Compound & Symmetry & Case & Theory & Remark & Result & lab value \\
\hline
trigonal Cd2PI & P3m1, #156 & - & PBE+D3(BJ) & doubtful: the gap is so narrow that the bands may be crossed or inverted & theoretical electronic band gap 0.13 eV & - \\
w-boron nitride & P6_3mc, #186 & (11-20)-oriented surface, d_slab = 7.7 Å & PBEsol & - & ionisation energy 6.68 eV & - \\
monoclinic NbWS4 & Cm, #8 & 2D slab, layer count 2 & LDA & - & work function Φ 6.17 eV & - \\
TiMoTe4 & C2/m & sheet, 2 layers & LDA & - & DOS within ~0.2 eV of EF 0.688 states/eV per atom & - \\
orthorhombic zirconium ruthenium phosphide & - & (001)-oriented surface, d_slab = 14.6 Å & PBE & - & DOS within ~0.2 eV of EF 0.747 states/eV per atom & - \\
monoclinic LaYC2I2 & Cm, #8 & - & optB88-vdW & - & DOS within ~0.2 eV of EF 0.279 states/eV per atom & - \\
monoclinic ordered Hf1.5Ti1.5CN2 & Cm, #8 & Sn(Ti) center (next to 1 C and 5 N), 1 in every 9 substituted & r2SCAN & - & a-axis lattice constant 10.45 Å; cell length b 3.152 Å; lattice parameter c 8.939 Å; average distance from the dopant site to its 6 nearest neighbors 2.225 Å; relative variation of the volume per atom 1.614 % & - \\
trigonal potassium oxide & P-3, #147 & - & PBE & - & harmonic average of the effective mass of holes over crystal directions 3.452 m₀; modulus of rigidity (Hill average) 10.01 GPa; VRH Young's modulus 26.08 GPa; C11 47.38 GPa; C12 22.80 GPa; C13 12.10 GPa & - \\
gallium antimonide & - & - & rSCAN & doubtful: the gap is so narrow that the bands may be crossed or inverted & theoretical electronic band gap 0.11 eV & band gap 0.72 eV (zinc blende, 300 K, optical absorption) \\
Hf2ZrSe4Te2 & C2/m & sheet, 1 layer & LDA & doubtful & DOS within ~0.2 eV of EF 0.157 states/eV per atom & - \\
Hg2SeTe & P3m1 & - & PBE & - & cell volume per atom 33.9 A^3/atom & - \\
PbSnSe2Te & - & V(Se)[0] center (next to 3 Sn) in a sheet, 35-atom host supercell & PBE & doubtful & work function Φ 5.19 eV & - \\
FeB-type TiSi & Pnma & (001) surface, 7.4 Å film & PBE & - & surface energy σ 2.44 J/m^2 & - \\
trigonal ordered Sc0.5Al0.5N & P3m1, #156 & V(N)[0] center (next to 3 Al and 1 Sc), 36-atom host supercell & PBE & - & net μ_spin per cell 1 μ_B; max. atomic spin moment ms 0.097 μ_B & - \\
trigonal MgLaGa & P31m, #157 & Mg(La)[0] center, 27-site supercell, all Δμ = 0 relative to the elemental phases & vdW-DF2 & doubtful: it includes the strain energy of another functional's geometry & formation energy 0.65 eV & - \\
orthorhombic mercuric sulfate & Pmn2_1, #31 & (100)-oriented surface, d_slab = 6.6 Å & LDA & - & theoretical electronic band gap 1.61 eV & bulk HgSO4 (Pmn21): band gap 4.13 eV (298 K, UV-Vis-NIR transmittance) \\
InGaSe2 & P-3m1 & sheet, 1 layer & PBE+D3(BJ) & - & energy of cleavage 0.30 J/m^2 & - \\
β-silicon nitride & - & (0001)-oriented surface, d_slab = 7.3 Å & LDA & doubtful: it includes the strain energy of another functional's geometry & surface energy σ 3.12 J/m^2 & Si3N4 (phase not stated): mean surface energy 1.8 J/m² (clean powder) \\
monoclinic ordered W0.5Mo0.5Si2 & C2/m, #12 & (110)-oriented surface, d_slab = 5.9 Å & PBEsol & - & surface energy σ 2.52 J/m^2 & - \\
C16 Zr2Ni & - & Fe(Ni) center, 1 in every 8 substituted & PBEsol & doubtful: it includes the strain energy of another functional's geometry & substitutional energy 0.62 eV & - \\
orthorhombic Hf2ZrCN2 & Imm2, #44 & V(Hf)[0] center (site 1 of 2), 30-site supercell, all Δμ = 0 relative to the elemental phases & r2SCAN & - & formation energy 3.94 eV & - \\
tetragonal CdTeMoO6 & P-42_1m, #113 & - & r²SCAN+D3(BJ) & doubtful & harmonic average of the effective mass of holes over crystal directions 3.977 m₀ & - \\
LaYB4C4 & P4/m & neutral Y vacancy, 40-atom cell & PBEsol & - & DOS within ~0.4 eV of EF 0.139 states/eV per atom & - \\
ordered Sb2Se1.5S1.5 & - & 2D slab & RPBE & - & ionisation energy 5.20 eV & - \\